compound & space group & experiment & theory & average volume per atom [Å³ per atom] \\
\hline
BeGa2GeN4 & Pmn21 & - & r2SCAN+rVV10 & 10.3 \\
TaReOsAl & F-43m, #216 & - & r²SCAN & 15.1 \\
V2W2Re & I4/mmm, #139 & - & r²SCAN & 14.5 \\
V2SiO4 & Pmma, #51 & - & r²SCAN & 10.0 \\
Mg4HgAl2Te8 & I-4m2, #119 & - & HSEsol & 32.3 \\
orthorhombic chromium monoboride & - & volume = 8.50 Å³/atom (diffraction) & r²SCAN & 8.3 \\
zinc-blende cobalt mononitride & - & - & r²SCAN & 9.6 \\
BaLaFe2O5 & P4/mmm & - & r²SCAN & 13.4 \\
VCo3 & Pm-3m, #221 & VCo3 (P6/mmm): volume = 11.21 Å³/atom (diffraction) & GGA-PBEsol & 10.4 \\
CaTa4N3 & R-3m, #166 & - & r²SCAN & 13.4 \\
V2ReCo & Fm-3m, #225 & - & r²SCAN & 13.0 \\
Tl3Sr2YO8 & Pmc21 & - & r²SCAN & 14.6 \\
CsK3Ge9 & I4mm, #107 & - & r2SCANh & 32.1 \\
D03 triiron silicide & - & volume = 11.34 Å³/atom (diffraction) & r²SCAN & 11.1 \\
Hf2Ni & I4/mcm, #140 & volume = 17.95 Å³/atom (diffraction) & GGA-PBEsol & 17.3 \\
Rb3LiGe9 & P4 & - & r²SCAN & 34.9 \\
LiC9 & P6/mmm, #191 & - & r²SCAN & 8.7 \\
LuGa3 & Pm-3m & volume = 18.11 Å³/atom (diffraction) & r²SCAN & 18.0 \\
D019 ZrNi3 & P63/mmc, #194 & volume = 13.13 Å³/atom (diffraction) & r²SCAN & 12.8 \\
Nb2Be & I4/mcm & - & r²SCAN & 14.8 \\
Li4TeO5 & P-1 & volume = 9.12 Å³/atom (diffraction) & r²SCAN & 9.1 \\
Sc6CuSn2 & P-62m, #189 & - & r2SCAN+rVV10 & 22.2 \\
CaCo2O4 & Pmmn, #59 & - & GGA-PBEsol & 10.5 \\
Li2TaIr4Al & P4/mmm, #123 & - & GGA-PBEsol & 13.3 \\